Computed values

r-BN
functional: GFN1-xTB (tight binding)
cell volume per atom: 9.2 A^3/atom
measured: BN (F-43m): volume 5.91 Å³/atom (diffraction)

Zn2As2O7 (space group C2/c)
functional: r²SCAN+D3(BJ)
average ε_∞: 3.365
long-wavelength refractive index n_∞ averaged over polarisation directions: 1.834

LaYS2 (space group P4/mmm)
functional: HSE06
elastic Debye temperature θ_D: 341.3 K

SnTiO4 (space group I-4m2)
functional: PBEsol
heat of formation: -2.36 eV/atom